First-principles data

1. BaNiMn3O8 (R-3m, rhombohedral), temperature: 300: Boltzmann equation in PET-OMat, on a structure that the potential relaxed and DFT didn't mean lattice thermal conductivity κ_L at 300 K (BTE, machine learning potential) 11.22 W m⁻¹ K⁻¹, BTE-calculated κ_latt in the direction of easiest heat flow at 300 K (ML interatomic potential) 14.20 W m⁻¹ K⁻¹, phonon thermal conductivity κ_ph in the direction where it is lowest, from the Boltzmann equation with an ML potential at 300 K 5.27 W m⁻¹ K⁻¹, highest-to-lowest directional ratio of lattice thermal conductivity κ_l at 300 K obtained by solving the BTE with a machine learning potential (MLP) 2.69, directionally averaged lattice thermal conductivity κ_L of the isotopically pure crystal at 300 K from the phonon BTE with an ML potential 11.37 W m⁻¹ K⁻¹, average phonon linewidth as a percentage of frequency at 300 K from a BTE calculation with a machine learning potential (MLP) 0.91 %
2. disilicon dinitride oxide (Cmc21, orthorhombic), temperature: 300, grain: 20: Boltzmann equation in PET-MAD, on a structure that the potential relaxed and DFT didn't mean lattice thermal conductivity κ_L at 300 K (BTE, machine learning potential) 78.01 W m⁻¹ K⁻¹, BTE-calculated κ_latt in the direction of easiest heat flow at 300 K (ML interatomic potential) 82.84 W m⁻¹ K⁻¹, phonon thermal conductivity κ_ph in the direction where it is lowest, from the Boltzmann equation with an ML potential at 300 K 69.77 W m⁻¹ K⁻¹, highest-to-lowest directional ratio of lattice thermal conductivity κ_l at 300 K obtained by solving the BTE with a machine learning potential (MLP) 1.19, directionally averaged lattice thermal conductivity κ_L of the isotopically pure crystal at 300 K from the phonon BTE with an ML potential 79.21 W m⁻¹ K⁻¹, average phonon linewidth as a percentage of frequency at 300 K from a BTE calculation with a machine learning potential (MLP) 0.38 %
3. GaSiO3 (P-31m), temperature: 300, grain: 20: Boltzmann equation in PET-MAD, on a structure that the potential relaxed and DFT didn't mean lattice thermal conductivity κ_L at 300 K (BTE, machine learning potential) 35.28 W m⁻¹ K⁻¹, BTE-calculated κ_latt in the direction of easiest heat flow at 300 K (ML interatomic potential) 41.14 W m⁻¹ K⁻¹, phonon thermal conductivity κ_ph in the direction where it is lowest, from the Boltzmann equation with an ML potential at 300 K 23.58 W m⁻¹ K⁻¹, highest-to-lowest directional ratio of lattice thermal conductivity κ_l at 300 K obtained by solving the BTE with a machine learning potential (MLP) 1.74, directionally averaged lattice thermal conductivity κ_L of the isotopically pure crystal at 300 K from the phonon BTE with an ML potential 35.70 W m⁻¹ K⁻¹, average phonon linewidth as a percentage of frequency at 300 K from a BTE calculation with a machine learning potential (MLP) 0.84 %
4. zinc gallium telluride (I-4, tetragonal), temperature: 300: Boltzmann equation in PET-MAD, on a structure that the potential relaxed and DFT didn't mean lattice thermal conductivity κ_L at 300 K (BTE, machine learning potential) 6.27 W m⁻¹ K⁻¹, BTE-calculated κ_latt in the direction of easiest heat flow at 300 K (ML interatomic potential) 6.99 W m⁻¹ K⁻¹, phonon thermal conductivity κ_ph in the direction where it is lowest, from the Boltzmann equation with an ML potential at 300 K 5.91 W m⁻¹ K⁻¹, highest-to-lowest directional ratio of lattice thermal conductivity κ_l at 300 K obtained by solving the BTE with a machine learning potential (MLP) 1.18, directionally averaged lattice thermal conductivity κ_L of the isotopically pure crystal at 300 K from the phonon BTE with an ML potential 6.46 W m⁻¹ K⁻¹, average phonon linewidth as a percentage of frequency at 300 K from a BTE calculation with a machine learning potential (MLP) 0.79 %
5. cadmium thiogallate (I-4, tetragonal), temperature: 300: Boltzmann equation in PET-MAD, on a structure that the potential relaxed and DFT didn't mean lattice thermal conductivity κ_L at 300 K (BTE, machine learning potential) 7.31 W m⁻¹ K⁻¹, BTE-calculated κ_latt in the direction of easiest heat flow at 300 K (ML interatomic potential) 7.37 W m⁻¹ K⁻¹, phonon thermal conductivity κ_ph in the direction where it is lowest, from the Boltzmann equation with an ML potential at 300 K 7.28 W m⁻¹ K⁻¹, highest-to-lowest directional ratio of lattice thermal conductivity κ_l at 300 K obtained by solving the BTE with a machine learning potential (MLP) 1.01, directionally averaged lattice thermal conductivity κ_L of the isotopically pure crystal at 300 K from the phonon BTE with an ML potential 7.52 W m⁻¹ K⁻¹, average phonon linewidth as a percentage of frequency at 300 K from a BTE calculation with a machine learning potential (MLP) 1.10 %
6. TiSn2O6 (P42/mnm), temperature: 300: Boltzmann equation in PET-MAD, on a structure that the potential relaxed and DFT didn't mean lattice thermal conductivity κ_L at 300 K (BTE, machine learning potential) 19.14 W m⁻¹ K⁻¹, BTE-calculated κ_latt in the direction of easiest heat flow at 300 K (ML interatomic potential) 20.16 W m⁻¹ K⁻¹, phonon thermal conductivity κ_ph in the direction where it is lowest, from the Boltzmann equation with an ML potential at 300 K 18.62 W m⁻¹ K⁻¹, highest-to-lowest directional ratio of lattice thermal conductivity κ_l at 300 K obtained by solving the BTE with a machine learning potential (MLP) 1.08, directionally averaged lattice thermal conductivity κ_L of the isotopically pure crystal at 300 K from the phonon BTE with an ML potential 19.65 W m⁻¹ K⁻¹, average phonon linewidth as a percentage of frequency at 300 K from a BTE calculation with a machine learning potential (MLP) 1.34 %
7. alpha-manganese molybdate (C2/m, monoclinic), temperature: 300: Boltzmann equation in PET-OMat, on a structure that the potential relaxed and DFT didn't (remark: without scattering by spins) mean lattice thermal conductivity κ_L at 300 K (BTE, machine learning potential) 1.34 W m⁻¹ K⁻¹, BTE-calculated κ_latt in the direction of easiest heat flow at 300 K (ML interatomic potential) 1.46 W m⁻¹ K⁻¹, phonon thermal conductivity κ_ph in the direction where it is lowest, from the Boltzmann equation with an ML potential at 300 K 1.17 W m⁻¹ K⁻¹, highest-to-lowest directional ratio of lattice thermal conductivity κ_l at 300 K obtained by solving the BTE with a machine learning potential (MLP) 1.24, directionally averaged lattice thermal conductivity κ_L of the isotopically pure crystal at 300 K from the phonon BTE with an ML potential 1.34 W m⁻¹ K⁻¹, aa component of the lattice thermal conductivity tensor at 300 K (phonon Boltzmann equation, ML interatomic potential) 1.43 W m⁻¹ K⁻¹
8. MgGa2SiN4 (Pmn21, orthorhombic), temperature: 300: Boltzmann equation in PET-MAD, on a structure that the potential relaxed and DFT didn't mean lattice thermal conductivity κ_L at 300 K (BTE, machine learning potential) 71.39 W m⁻¹ K⁻¹, BTE-calculated κ_latt in the direction of easiest heat flow at 300 K (ML interatomic potential) 77.90 W m⁻¹ K⁻¹, phonon thermal conductivity κ_ph in the direction where it is lowest, from the Boltzmann equation with an ML potential at 300 K 66.29 W m⁻¹ K⁻¹, highest-to-lowest directional ratio of lattice thermal conductivity κ_l at 300 K obtained by solving the BTE with a machine learning potential (MLP) 1.18, directionally averaged lattice thermal conductivity κ_L of the isotopically pure crystal at 300 K from the phonon BTE with an ML potential 74.70 W m⁻¹ K⁻¹, average phonon linewidth as a percentage of frequency at 300 K from a BTE calculation with a machine learning potential (MLP) 0.42 %
9. CuAl3As2Te2 (P-4m2, tetragonal), temperature: 300, grain: 20: Boltzmann equation in PET-MAD, on a structure that the potential relaxed and DFT didn't mean lattice thermal conductivity κ_L at 300 K (BTE, machine learning potential) 14.91 W m⁻¹ K⁻¹, BTE-calculated κ_latt in the direction of easiest heat flow at 300 K (ML interatomic potential) 17.47 W m⁻¹ K⁻¹, phonon thermal conductivity κ_ph in the direction where it is lowest, from the Boltzmann equation with an ML potential at 300 K 9.80 W m⁻¹ K⁻¹, highest-to-lowest directional ratio of lattice thermal conductivity κ_l at 300 K obtained by solving the BTE with a machine learning potential (MLP) 1.78, directionally averaged lattice thermal conductivity κ_L of the isotopically pure crystal at 300 K from the phonon BTE with an ML potential 15.31 W m⁻¹ K⁻¹, average phonon linewidth as a percentage of frequency at 300 K from a BTE calculation with a machine learning potential (MLP) 0.60 %
10. CuNiV4O12 (C2), temperature: 300: Boltzmann equation in PET-OMat, on a structure that the potential relaxed and DFT didn't (remark: without scattering by spins) mean lattice thermal conductivity κ_L at 300 K (BTE, machine learning potential) 2.08 W m⁻¹ K⁻¹, BTE-calculated κ_latt in the direction of easiest heat flow at 300 K (ML interatomic potential) 2.68 W m⁻¹ K⁻¹, phonon thermal conductivity κ_ph in the direction where it is lowest, from the Boltzmann equation with an ML potential at 300 K 1.45 W m⁻¹ K⁻¹, highest-to-lowest directional ratio of lattice thermal conductivity κ_l at 300 K obtained by solving the BTE with a machine learning potential (MLP) 1.85, directionally averaged lattice thermal conductivity κ_L of the isotopically pure crystal at 300 K from the phonon BTE with an ML potential 2.08 W m⁻¹ K⁻¹, aa component of the lattice thermal conductivity tensor at 300 K (phonon Boltzmann equation, ML interatomic potential) 1.87 W m⁻¹ K⁻¹
11. hafnium oxide (P42/mnm, tetragonal), temperature: 300: Boltzmann equation in PET-MAD, on a structure that the potential relaxed and DFT didn't mean lattice thermal conductivity κ_L at 300 K (BTE, machine learning potential) 24.98 W m⁻¹ K⁻¹, BTE-calculated κ_latt in the direction of easiest heat flow at 300 K (ML interatomic potential) 31.13 W m⁻¹ K⁻¹, phonon thermal conductivity κ_ph in the direction where it is lowest, from the Boltzmann equation with an ML potential at 300 K 21.91 W m⁻¹ K⁻¹, highest-to-lowest directional ratio of lattice thermal conductivity κ_l at 300 K obtained by solving the BTE with a machine learning potential (MLP) 1.42, directionally averaged lattice thermal conductivity κ_L of the isotopically pure crystal at 300 K from the phonon BTE with an ML potential 25.13 W m⁻¹ K⁻¹, average phonon linewidth as a percentage of frequency at 300 K from a BTE calculation with a machine learning potential (MLP) 1.41 % [expt.: HfO2 (phase not stated): thermal conductivity 1.14 W/(m K) (298 to 698 K)]
12. HgGa4Sb4Te (R3m), temperature: 300: Boltzmann equation in PET-MAD, on a structure that the potential relaxed and DFT didn't mean lattice thermal conductivity κ_L at 300 K (BTE, machine learning potential) 4.49 W m⁻¹ K⁻¹, BTE-calculated κ_latt in the direction of easiest heat flow at 300 K (ML interatomic potential) 5.58 W m⁻¹ K⁻¹, phonon thermal conductivity κ_ph in the direction where it is lowest, from the Boltzmann equation with an ML potential at 300 K 2.32 W m⁻¹ K⁻¹, highest-to-lowest directional ratio of lattice thermal conductivity κ_l at 300 K obtained by solving the BTE with a machine learning potential (MLP) 2.40, directionally averaged lattice thermal conductivity κ_L of the isotopically pure crystal at 300 K from the phonon BTE with an ML potential 4.55 W m⁻¹ K⁻¹, average phonon linewidth as a percentage of frequency at 300 K from a BTE calculation with a machine learning potential (MLP) 1.60 %
13. arsenic pentoxide (P212121, orthorhombic), temperature: 300: Boltzmann equation in PET-MAD, on a structure that the potential relaxed and DFT didn't mean lattice thermal conductivity κ_L at 300 K (BTE, machine learning potential) 6.01 W m⁻¹ K⁻¹, BTE-calculated κ_latt in the direction of easiest heat flow at 300 K (ML interatomic potential) 11.92 W m⁻¹ K⁻¹, phonon thermal conductivity κ_ph in the direction where it is lowest, from the Boltzmann equation with an ML potential at 300 K 2.63 W m⁻¹ K⁻¹, highest-to-lowest directional ratio of lattice thermal conductivity κ_l at 300 K obtained by solving the BTE with a machine learning potential (MLP) 4.54, directionally averaged lattice thermal conductivity κ_L of the isotopically pure crystal at 300 K from the phonon BTE with an ML potential 6.02 W m⁻¹ K⁻¹, average phonon linewidth as a percentage of frequency at 300 K from a BTE calculation with a machine learning potential (MLP) 1.39 %
14. ε-iron monosilicide (P213, cubic), temperature: 300: Boltzmann equation in PET-OMat, on a structure that the potential relaxed and DFT didn't (remark: without scattering by electrons or spins) mean lattice thermal conductivity κ_L at 300 K (BTE, machine learning potential) 17.34 W m⁻¹ K⁻¹, BTE-calculated κ_latt in the direction of easiest heat flow at 300 K (ML interatomic potential) 17.34 W m⁻¹ K⁻¹, phonon thermal conductivity κ_ph in the direction where it is lowest, from the Boltzmann equation with an ML potential at 300 K 17.34 W m⁻¹ K⁻¹, highest-to-lowest directional ratio of lattice thermal conductivity κ_l at 300 K obtained by solving the BTE with a machine learning potential (MLP) 1.00, directionally averaged lattice thermal conductivity κ_L of the isotopically pure crystal at 300 K from the phonon BTE with an ML potential 17.61 W m⁻¹ K⁻¹, aa component of the lattice thermal conductivity tensor at 300 K (phonon Boltzmann equation, ML interatomic potential) 17.34 W m⁻¹ K⁻¹ [expt.: thermal conductivity 10.1 W/(m K) (293 K)]
15. lutetium oxide (C2/m, monoclinic), temperature: 300, grain: 20: Boltzmann equation in PET-MAD, on a structure that the potential relaxed and DFT didn't mean lattice thermal conductivity κ_L at 300 K (BTE, machine learning potential) 4.26 W m⁻¹ K⁻¹, BTE-calculated κ_latt in the direction of easiest heat flow at 300 K (ML interatomic potential) 4.84 W m⁻¹ K⁻¹, phonon thermal conductivity κ_ph in the direction where it is lowest, from the Boltzmann equation with an ML potential at 300 K 3.90 W m⁻¹ K⁻¹, highest-to-lowest directional ratio of lattice thermal conductivity κ_l at 300 K obtained by solving the BTE with a machine learning potential (MLP) 1.24, directionally averaged lattice thermal conductivity κ_L of the isotopically pure crystal at 300 K from the phonon BTE with an ML potential 4.27 W m⁻¹ K⁻¹, average phonon linewidth as a percentage of frequency at 300 K from a BTE calculation with a machine learning potential (MLP) 3.43 % [expt.: Lu2O3 (cubic, Ia-3): thermal conductivity 12.5 W/(m K)]
16. cadmium tin phosphide (I-42d, tetragonal), temperature: 300: Boltzmann equation in PET-MAD, on a structure that the potential relaxed and DFT didn't mean lattice thermal conductivity κ_L at 300 K (BTE, machine learning potential) 17.62 W m⁻¹ K⁻¹, BTE-calculated κ_latt in the direction of easiest heat flow at 300 K (ML interatomic potential) 17.79 W m⁻¹ K⁻¹, phonon thermal conductivity κ_ph in the direction where it is lowest, from the Boltzmann equation with an ML potential at 300 K 17.53 W m⁻¹ K⁻¹, highest-to-lowest directional ratio of lattice thermal conductivity κ_l at 300 K obtained by solving the BTE with a machine learning potential (MLP) 1.01, directionally averaged lattice thermal conductivity κ_L of the isotopically pure crystal at 300 K from the phonon BTE with an ML potential 18.49 W m⁻¹ K⁻¹, average phonon linewidth as a percentage of frequency at 300 K from a BTE calculation with a machine learning potential (MLP) 0.50 % [expt.: thermal conductivity 14 W/(m K) (chalcopyrite, 300 K)]
17. Cu2GaAlS4 (I-4, tetragonal), temperature: 300: Boltzmann equation in PET-MAD, on a structure that the potential relaxed and DFT didn't mean lattice thermal conductivity κ_L at 300 K (BTE, machine learning potential) 5.47 W m⁻¹ K⁻¹, BTE-calculated κ_latt in the direction of easiest heat flow at 300 K (ML interatomic potential) 5.49 W m⁻¹ K⁻¹, phonon thermal conductivity κ_ph in the direction where it is lowest, from the Boltzmann equation with an ML potential at 300 K 5.46 W m⁻¹ K⁻¹, highest-to-lowest directional ratio of lattice thermal conductivity κ_l at 300 K obtained by solving the BTE with a machine learning potential (MLP) 1.01, directionally averaged lattice thermal conductivity κ_L of the isotopically pure crystal at 300 K from the phonon BTE with an ML potential 5.49 W m⁻¹ K⁻¹, average phonon linewidth as a percentage of frequency at 300 K from a BTE calculation with a machine learning potential (MLP) 3.56 %
18. AgZnInTe3 (Cm, monoclinic), temperature: 300, grain: 20: Boltzmann equation in PET-MAD, on a structure that the potential relaxed and DFT didn't mean lattice thermal conductivity κ_L at 300 K (BTE, machine learning potential) 2.87 W m⁻¹ K⁻¹, BTE-calculated κ_latt in the direction of easiest heat flow at 300 K (ML interatomic potential) 2.95 W m⁻¹ K⁻¹, phonon thermal conductivity κ_ph in the direction where it is lowest, from the Boltzmann equation with an ML potential at 300 K 2.75 W m⁻¹ K⁻¹, highest-to-lowest directional ratio of lattice thermal conductivity κ_l at 300 K obtained by solving the BTE with a machine learning potential (MLP) 1.07, directionally averaged lattice thermal conductivity κ_L of the isotopically pure crystal at 300 K from the phonon BTE with an ML potential 2.89 W m⁻¹ K⁻¹, average phonon linewidth as a percentage of frequency at 300 K from a BTE calculation with a machine learning potential (MLP) 2.51 %
19. half-Heusler TiPtSn (F-43m), temperature: 300: Boltzmann equation in PET-OMat, on a structure that the potential relaxed and DFT didn't mean lattice thermal conductivity κ_L at 300 K (BTE, machine learning potential) 17.56 W m⁻¹ K⁻¹, BTE-calculated κ_latt in the direction of easiest heat flow at 300 K (ML interatomic potential) 17.56 W m⁻¹ K⁻¹, phonon thermal conductivity κ_ph in the direction where it is lowest, from the Boltzmann equation with an ML potential at 300 K 17.56 W m⁻¹ K⁻¹, highest-to-lowest directional ratio of lattice thermal conductivity κ_l at 300 K obtained by solving the BTE with a machine learning potential (MLP) 1.00, directionally averaged lattice thermal conductivity κ_L of the isotopically pure crystal at 300 K from the phonon BTE with an ML potential 18.06 W m⁻¹ K⁻¹, average phonon linewidth as a percentage of frequency at 300 K from a BTE calculation with a machine learning potential (MLP) 0.54 %
20. BaMnTeO6 (P312, trigonal), temperature: 300: Boltzmann equation in PET-OMat, on a structure that the potential relaxed and DFT didn't (remark: without scattering by spins) mean lattice thermal conductivity κ_L at 300 K (BTE, machine learning potential) 5.40 W m⁻¹ K⁻¹, BTE-calculated κ_latt in the direction of easiest heat flow at 300 K (ML interatomic potential) 6.27 W m⁻¹ K⁻¹, phonon thermal conductivity κ_ph in the direction where it is lowest, from the Boltzmann equation with an ML potential at 300 K 3.64 W m⁻¹ K⁻¹, highest-to-lowest directional ratio of lattice thermal conductivity κ_l at 300 K obtained by solving the BTE with a machine learning potential (MLP) 1.72, directionally averaged lattice thermal conductivity κ_L of the isotopically pure crystal at 300 K from the phonon BTE with an ML potential 5.45 W m⁻¹ K⁻¹, aa component of the lattice thermal conductivity tensor at 300 K (phonon Boltzmann equation, ML interatomic potential) 6.27 W m⁻¹ K⁻¹
21. CuZn2GaS4 (I-42m), temperature: 300: Boltzmann equation in PET-MAD, on a structure that the potential relaxed and DFT didn't mean lattice thermal conductivity κ_L at 300 K (BTE, machine learning potential) 12.05 W m⁻¹ K⁻¹, BTE-calculated κ_latt in the direction of easiest heat flow at 300 K (ML interatomic potential) 12.16 W m⁻¹ K⁻¹, phonon thermal conductivity κ_ph in the direction where it is lowest, from the Boltzmann equation with an ML potential at 300 K 11.82 W m⁻¹ K⁻¹, highest-to-lowest directional ratio of lattice thermal conductivity κ_l at 300 K obtained by solving the BTE with a machine learning potential (MLP) 1.03, directionally averaged lattice thermal conductivity κ_L of the isotopically pure crystal at 300 K from the phonon BTE with an ML potential 12.21 W m⁻¹ K⁻¹, average phonon linewidth as a percentage of frequency at 300 K from a BTE calculation with a machine learning potential (MLP) 2.53 %
22. Mg2AgAlPo4 (I-42m, tetragonal), temperature: 300: Boltzmann equation in PET-MAD, on a structure that the potential relaxed and DFT didn't mean lattice thermal conductivity κ_L at 300 K (BTE, machine learning potential) 2.78 W m⁻¹ K⁻¹, BTE-calculated κ_latt in the direction of easiest heat flow at 300 K (ML interatomic potential) 2.93 W m⁻¹ K⁻¹, phonon thermal conductivity κ_ph in the direction where it is lowest, from the Boltzmann equation with an ML potential at 300 K 2.70 W m⁻¹ K⁻¹, highest-to-lowest directional ratio of lattice thermal conductivity κ_l at 300 K obtained by solving the BTE with a machine learning potential (MLP) 1.09, directionally averaged lattice thermal conductivity κ_L of the isotopically pure crystal at 300 K from the phonon BTE with an ML potential 2.78 W m⁻¹ K⁻¹, average phonon linewidth as a percentage of frequency at 300 K from a BTE calculation with a machine learning potential (MLP) 1.50 %
23. Sc4SnGe2O12 (P-1, triclinic), temperature: 300, grain: 20: Boltzmann equation in PET-MAD, on a structure that the potential relaxed and DFT didn't mean lattice thermal conductivity κ_L at 300 K (BTE, machine learning potential) 3.24 W m⁻¹ K⁻¹, BTE-calculated κ_latt in the direction of easiest heat flow at 300 K (ML interatomic potential) 3.98 W m⁻¹ K⁻¹, phonon thermal conductivity κ_ph in the direction where it is lowest, from the Boltzmann equation with an ML potential at 300 K 2.75 W m⁻¹ K⁻¹, highest-to-lowest directional ratio of lattice thermal conductivity κ_l at 300 K obtained by solving the BTE with a machine learning potential (MLP) 1.45, directionally averaged lattice thermal conductivity κ_L of the isotopically pure crystal at 300 K from the phonon BTE with an ML potential 3.25 W m⁻¹ K⁻¹, average phonon linewidth as a percentage of frequency at 300 K from a BTE calculation with a machine learning potential (MLP) 3.51 %
24. beryllium sulfide (F-43m, cubic), temperature: 300: Boltzmann equation in PET-MAD, on a structure that the potential relaxed and DFT didn't mean lattice thermal conductivity κ_L at 300 K (BTE, machine learning potential) 164.04 W m⁻¹ K⁻¹, BTE-calculated κ_latt in the direction of easiest heat flow at 300 K (ML interatomic potential) 164.04 W m⁻¹ K⁻¹, phonon thermal conductivity κ_ph in the direction where it is lowest, from the Boltzmann equation with an ML potential at 300 K 164.04 W m⁻¹ K⁻¹, highest-to-lowest directional ratio of lattice thermal conductivity κ_l at 300 K obtained by solving the BTE with a machine learning potential (MLP) 1.00, directionally averaged lattice thermal conductivity κ_L of the isotopically pure crystal at 300 K from the phonon BTE with an ML potential 178.28 W m⁻¹ K⁻¹, average phonon linewidth as a percentage of frequency at 300 K from a BTE calculation with a machine learning potential (MLP) 0.32 %
25. chalcopyrite zinc silicon arsenide, temperature: 300: Boltzmann equation in PET-MAD, on a structure that the potential relaxed and DFT didn't mean lattice thermal conductivity κ_L at 300 K (BTE, machine learning potential) 24.58 W m⁻¹ K⁻¹, BTE-calculated κ_latt in the direction of easiest heat flow at 300 K (ML interatomic potential) 25.40 W m⁻¹ K⁻¹, phonon thermal conductivity κ_ph in the direction where it is lowest, from the Boltzmann equation with an ML potential at 300 K 22.95 W m⁻¹ K⁻¹, highest-to-lowest directional ratio of lattice thermal conductivity κ_l at 300 K obtained by solving the BTE with a machine learning potential (MLP) 1.11, directionally averaged lattice thermal conductivity κ_L of the isotopically pure crystal at 300 K from the phonon BTE with an ML potential 25.62 W m⁻¹ K⁻¹, average phonon linewidth as a percentage of frequency at 300 K from a BTE calculation with a machine learning potential (MLP) 0.48 % [expt.: thermal conductivity 14 W/(m K) (300 K)]
26. CdZnS2 (R3m, rhombohedral), temperature: 300: Boltzmann equation in PET-MAD, on a structure that the potential relaxed and DFT didn't mean lattice thermal conductivity κ_L at 300 K (BTE, machine learning potential) 9.24 W m⁻¹ K⁻¹, BTE-calculated κ_latt in the direction of easiest heat flow at 300 K (ML interatomic potential) 9.43 W m⁻¹ K⁻¹, phonon thermal conductivity κ_ph in the direction where it is lowest, from the Boltzmann equation with an ML potential at 300 K 8.87 W m⁻¹ K⁻¹, highest-to-lowest directional ratio of lattice thermal conductivity κ_l at 300 K obtained by solving the BTE with a machine learning potential (MLP) 1.06, directionally averaged lattice thermal conductivity κ_L of the isotopically pure crystal at 300 K from the phonon BTE with an ML potential 9.66 W m⁻¹ K⁻¹, average phonon linewidth as a percentage of frequency at 300 K from a BTE calculation with a machine learning potential (MLP) 1.90 %
27. Cd4ZnTe5 (I-4, tetragonal), temperature: 300, grain: 20: Boltzmann equation in PET-MAD, on a structure that the potential relaxed and DFT didn't mean lattice thermal conductivity κ_L at 300 K (BTE, machine learning potential) 4.52 W m⁻¹ K⁻¹, BTE-calculated κ_latt in the direction of easiest heat flow at 300 K (ML interatomic potential) 4.64 W m⁻¹ K⁻¹, phonon thermal conductivity κ_ph in the direction where it is lowest, from the Boltzmann equation with an ML potential at 300 K 4.27 W m⁻¹ K⁻¹, highest-to-lowest directional ratio of lattice thermal conductivity κ_l at 300 K obtained by solving the BTE with a machine learning potential (MLP) 1.09, directionally averaged lattice thermal conductivity κ_L of the isotopically pure crystal at 300 K from the phonon BTE with an ML potential 4.56 W m⁻¹ K⁻¹, average phonon linewidth as a percentage of frequency at 300 K from a BTE calculation with a machine learning potential (MLP) 2.03 %
28. MgP2O6 (C2/c), temperature: 300: Boltzmann equation in PET-MAD, on a structure that the potential relaxed and DFT didn't mean lattice thermal conductivity κ_L at 300 K (BTE, machine learning potential) 7.47 W m⁻¹ K⁻¹, phonon thermal conductivity κ_ph in the direction where it is lowest, from the Boltzmann equation with an ML potential at 300 K 3.92 W m⁻¹ K⁻¹, directionally averaged lattice thermal conductivity κ_L of the isotopically pure crystal at 300 K from the phonon BTE with an ML potential 7.50 W m⁻¹ K⁻¹, average phonon linewidth as a percentage of frequency at 300 K from a BTE calculation with a machine learning potential (MLP) 1.42 %, coherence fraction κ_C/κ_L at 300 K (MLIP, BTE) 5.10 %, 4ph share of the total scattering rate of heat-carrying phonons at 300 K (phonon BTE with an ML potential) 13.8 %
29. CaCd4O5 (P-6m2, hexagonal), temperature: 300: Boltzmann equation in PET-MAD, on a structure that the potential relaxed and DFT didn't mean lattice thermal conductivity κ_L at 300 K (BTE, machine learning potential) 11.39 W m⁻¹ K⁻¹, BTE-calculated κ_latt in the direction of easiest heat flow at 300 K (ML interatomic potential) 15.72 W m⁻¹ K⁻¹, phonon thermal conductivity κ_ph in the direction where it is lowest, from the Boltzmann equation with an ML potential at 300 K 9.22 W m⁻¹ K⁻¹, highest-to-lowest directional ratio of lattice thermal conductivity κ_l at 300 K obtained by solving the BTE with a machine learning potential (MLP) 1.70, directionally averaged lattice thermal conductivity κ_L of the isotopically pure crystal at 300 K from the phonon BTE with an ML potential 11.70 W m⁻¹ K⁻¹, average phonon linewidth as a percentage of frequency at 300 K from a BTE calculation with a machine learning potential (MLP) 2.70 %
30. lanthanum oxysulfide (P-3m1, trigonal), temperature: 300: Boltzmann equation in PET-OMat, on a structure that the potential relaxed and DFT didn't mean lattice thermal conductivity κ_L at 300 K (BTE, machine learning potential) 8.53 W m⁻¹ K⁻¹, BTE-calculated κ_latt in the direction of easiest heat flow at 300 K (ML interatomic potential) 9.32 W m⁻¹ K⁻¹, phonon thermal conductivity κ_ph in the direction where it is lowest, from the Boltzmann equation with an ML potential at 300 K 6.96 W m⁻¹ K⁻¹, highest-to-lowest directional ratio of lattice thermal conductivity κ_l at 300 K obtained by solving the BTE with a machine learning potential (MLP) 1.34, directionally averaged lattice thermal conductivity κ_L of the isotopically pure crystal at 300 K from the phonon BTE with an ML potential 8.55 W m⁻¹ K⁻¹, average phonon linewidth as a percentage of frequency at 300 K from a BTE calculation with a machine learning potential (MLP) 2.07 % [expt.: thermal conductivity 0.05 W/(cm K) (hexagonal, single crystal)]
31. GaAl2P3 (P3m1, trigonal), temperature: 300: Boltzmann equation in PET-MAD, on a structure that the potential relaxed and DFT didn't mean lattice thermal conductivity κ_L at 300 K (BTE, machine learning potential) 49.39 W m⁻¹ K⁻¹, BTE-calculated κ_latt in the direction of easiest heat flow at 300 K (ML interatomic potential) 56.13 W m⁻¹ K⁻¹, phonon thermal conductivity κ_ph in the direction where it is lowest, from the Boltzmann equation with an ML potential at 300 K 35.91 W m⁻¹ K⁻¹, highest-to-lowest directional ratio of lattice thermal conductivity κ_l at 300 K obtained by solving the BTE with a machine learning potential (MLP) 1.56, directionally averaged lattice thermal conductivity κ_L of the isotopically pure crystal at 300 K from the phonon BTE with an ML potential 50.47 W m⁻¹ K⁻¹, average phonon linewidth as a percentage of frequency at 300 K from a BTE calculation with a machine learning potential (MLP) 0.46 %
32. CaSc2Te4 (C2/m, monoclinic), temperature: 300: Boltzmann equation in PET-MAD, on a structure that the potential relaxed and DFT didn't mean lattice thermal conductivity κ_L at 300 K (BTE, machine learning potential) 2.99 W m⁻¹ K⁻¹, BTE-calculated κ_latt in the direction of easiest heat flow at 300 K (ML interatomic potential) 4.21 W m⁻¹ K⁻¹, phonon thermal conductivity κ_ph in the direction where it is lowest, from the Boltzmann equation with an ML potential at 300 K 1.74 W m⁻¹ K⁻¹, highest-to-lowest directional ratio of lattice thermal conductivity κ_l at 300 K obtained by solving the BTE with a machine learning potential (MLP) 2.42, directionally averaged lattice thermal conductivity κ_L of the isotopically pure crystal at 300 K from the phonon BTE with an ML potential 3.03 W m⁻¹ K⁻¹, average phonon linewidth as a percentage of frequency at 300 K from a BTE calculation with a machine learning potential (MLP) 1.95 %